Calculated properties

PBEsol+DMFT predicts that L12 Fe3Pt [Pm-3m] has a calculated E_gap of 0.00 eV.
HSE06+D3 predicts that HfSnPtSe6 [R3] (at 4 GPa) has a calculated E_gap of 0.87 eV.
HSE06 gives BaCu4As2 [#166] (under biaxial strain of -0.8% in the (0001) plane) a calculated E_gap of 0.00 eV.
PBEsol0 predicts that Cu2CdSiS4 [#31] (under biaxial strain of -0.75% in the (010) plane) has a calculated E_gap of 3.03 eV. In the lab, unstrained Cu2CdSiS4 (orthorhombic, Pmn21) shows a band gap of 2.45 eV.
DD-RSH-CAM gives C2H6N4Se2 [P21/c] a calculated E_gap of 3.18 eV.
HSE06 gives TiMo2CrN4 [#156] a calculated E_gap of 0.00 eV.
HISS predicts that C13H16Ru [#19] (at a pressure of 4 GPa) has a calculated E_gap of 4.49 eV.
TM gives ordered Hf0.25Zr0.5Ti0.25Te2 [#10] (at a pressure of 8 GPa) a calculated E_gap of 0.00 eV.
r²SCAN gives Fe2Pt2PdNi2 [#12] (+1% axial strain in the [001] direction) a calculated E_gap of 0.00 eV.
CAM-B3LYP gives bismuthinite (Bi2S3) (+3% biaxial strain parallel to (100), zero out-of-plane strain) a calculated E_gap of 4.59 eV. In experiments on unstrained Bi2S3 (orthorhombic, Pnma), the band gap is 1.3 eV.
LAK predicts that Mn5FeC2 [#31] (at a pressure of 2 GPa) has a calculated E_gap of 0.00 eV.
GGA-PBEsol gives SrGe5Te6 [#12] (with the lattice vectors of SrSn5Te6) a calculated E_gap of 0.72 eV.
HSE06 gives ordered Cs0.5K0.5GeH3 [#6] (with the lattice vectors of RbKGe2H6) a calculated E_gap of 3.03 eV.
LDA predicts that Pb2SnS3 [#38] ([001] axis strained by -1.5%, remaining dimensions unchanged) has a calculated E_gap of 0.60 eV.
HSE06+D3(BJ) predicts that C7H3IN4 [#4] (at a pressure of 1.5 GPa) has a calculated E_gap of 3.26 eV.
HSE06 predicts that RbAg2TlSe2 [P-3m1] has a calculated E_gap of 0.90 eV.
GW (G₀W₀@PBE) gives RuPt [#123] a calculated E_gap of 0.00 eV.
rMS-RPBEl gives TiPtGe [#129] (+2.25% biaxial strain parallel to (001), zero out-of-plane strain) a calculated E_gap of 0.00 eV.
GW (G₀W₀@PBEsol) gives SnPt2S3Se3 [#156] (under biaxial strain of -2.4% in the (0001) plane) a calculated E_gap of 1.05 eV.
r²SCAN+rVV10 predicts that Bi8Te3 [#166] has a calculated E_gap of 0.00 eV.
LMBJ predicts that AgC4P3 [#46] has a calculated E_gap of 0.41 eV.
HSE06 gives B2 TiRu [Pm-3m] (+4.5% shear strain between [110] and [001]) a calculated E_gap of 0.00 eV. In the lab, unstrained TiRu (B2, Pm-3m) shows a band gap of 0 eV (a metal, no gap).
GW (G₀W₀@PBE) predicts that ordered Mg0.5Zn0.5TeO4 [#3] has a calculated E_gap of 3.07 eV.
SOGGA11 predicts that Hf3Ta2Co2 [#12] (at a pressure of 4 GPa) has a calculated E_gap of 0.00 eV.
LAK predicts that TeAsBr [#12] has a calculated E_gap of 0.53 eV.
r²SCANh predicts that PbZn3S3Te [#160] has a calculated E_gap of 0.97 eV.
PBE0 gives IrInS4 [#10] (with the lattice vectors of IrAuS4) a calculated E_gap of 1.72 eV.
GAM predicts that Zr2Zn3Al3 [Pmmm] (+1.5% biaxial strain in the (100) plane, other dimensions held) has a calculated E_gap of 0.00 eV.
TASK predicts that Li3N [P6/mmm] (+2.4% biaxial strain in the (0001) plane) has a calculated E_gap of 1.82 eV. Measurements on unstrained Li3N (P6/mmm) find a band gap of 2.2 eV (300 K).
GGA-PBEsol gives TlMgSbBr6 [#162] (remark: doubtful: it relaxed to a cell whose proportions differ from the given one's by over 8%) a calculated E_gap of 1.34 eV.
GGA-PBEsol gives CaPdInGe [#160] a calculated E_gap of 0.00 eV.
optB86b-vdW predicts that zinc-blende InP [#216] has a calculated E_gap of 0.46 eV. Experimentally, InP (F-43m) has a band gap of 1.35 eV (sphalerite, at Γ).